Simulation summary

α-KNO3 (space group Pnma) by r2SCANh -> computed bandgap energy 4.6 eV
Bi1 I2 La1 O2 (space group P4mm, no. 99) by DD-r2SCANH with spin-orbit coupling -> computed bandgap energy 2.3 eV
indium titanium oxide (In2Ti2O7) (space group C2/m, no. 12) by r2SCANh -> computed bandgap energy 4.7 eV
Sr6YGa(BO3)6 (space group R-3) by HSE06 -> computed bandgap energy 6.5 eV
V2AlC MAX phase (space group P6_3/mmc, no. 194) by r2SCAN -> computed bandgap energy 0.0 eV [experimental value: band gap = 0 eV (MAX phase, a metal, no gap)]
HoFeB (space group P4/nmm) by r2SCAN+rVV10 (remark: 4f levels left out) -> computed bandgap energy 0.0 eV
Ag2 Cu1 Sb1 Se4 (space group I-42m, no. 121) by r2SCAN+rVV10 -> computed bandgap energy 0.0 eV
SbTe (space group P-3m1) by r2SCAN+rVV10 -> computed bandgap energy 0.0 eV
copper zinc gallium selenide (CuZnGaSe3) (space group Cm, no. 8) by HSE06 -> computed bandgap energy 1.2 eV
O4 Y2 (space group C2/m, no. 12) by PBE0 -> computed bandgap energy 6.4 eV
Cl2 O5 Sb4 (space group P2_1/c, no. 14) by rev-vdW-DF2 -> computed bandgap energy 2.6 eV [experimental value: band gap = 3.38 eV (monoclinic, powder, UV-vis diffuse reflectance)]
barium samarium copper sulfide (BaSmCuS3) (space group Cmcm, no. 63) by DD-r2SCANH (remark: 4f levels left out) -> computed bandgap energy 2.4 eV
O'3-NaNiO2 (space group C2/m, no. 12) by r2SCANh -> computed bandgap energy 1.7 eV
magnesium zinc selenide (MgZn2Se3) (space group Cmc2_1, no. 36) by DD-RSH-CAM with spin-orbit coupling -> computed bandgap energy 3.5 eV
calcium lanthanum gallium sulfide (CaLaGa3S7) (space group P2_1, no. 4) by HSE06 -> computed bandgap energy 3.3 eV
sodium zinc oxide (Na2Zn2O3) (space group P4_32_12, no. 96) by HSE06 -> computed bandgap energy 2.9 eV
cesium telluride (Cs2Te3) (space group Cmc2_1, no. 36) by DD-RSH-CAM with spin-orbit coupling -> computed bandgap energy 1.4 eV
Ge1 Li1 Sb1 Te3 (space group P3m1, no. 156) by DD-r2SCANH with spin-orbit coupling -> computed bandgap energy 0.7 eV
magnesium zinc sulfide (MgZn3S4) (space group P-43m, no. 215) by G0W0 with spin-orbit coupling -> computed bandgap energy 4.0 eV [experimental value: Zn0.75Mg0.25S (alloy, P63mc): band gap = 3.95 eV (film, 300 K, optical transmission)]
Sb2 Si1 Ti1 Zr4 (space group I4/mcm, no. 140) by r2SCAN -> computed bandgap energy 0.0 eV
Al2 Cu2 S3 Se1 (space group C2, no. 5) by r2SCAN -> computed bandgap energy 2.0 eV
Ca3MgTe4 (space group Cmmm) by HSEsol -> computed bandgap energy 2.2 eV
yttrium indium telluride (YInTe3) (space group R3m, no. 160) by HSE06 -> computed bandgap energy 0.6 eV
SrSn3S4 (space group Pm) by HSEsol -> computed bandgap energy 1.0 eV
LiZnF3 (space group R3c) by HSE06 -> computed bandgap energy 7.0 eV
Sc7In3 (space group Immm) by r2SCAN+rVV10 -> computed bandgap energy 0.0 eV
calcium cobalt silicide (CaCo2Si2) (space group I4/mmm, no. 139) by r2SCAN -> computed bandgap energy 0.0 eV
Ge1 Mg2 P4 Sn1 (space group I-4, no. 82) by HSE06 -> computed bandgap energy 2.2 eV
thallium gallium selenide (TlGaSe2) (space group I4/mcm, no. 140) by HSE06 -> computed bandgap energy 1.0 eV [experimental value: TlGaSe2 (C2/c): band gap = 1.93 eV]
Ag2 B1 Ga1 S4 (space group I-4, no. 82) by r2SCAN0 -> computed bandgap energy 3.9 eV
lutetium cobalt boride (Lu5Co2B6) (space group R-3m, no. 166) by r2SCAN -> computed bandgap energy 0.0 eV
ZrTe4 (space group I41/amd) by HSE06 -> computed bandgap energy 0.0 eV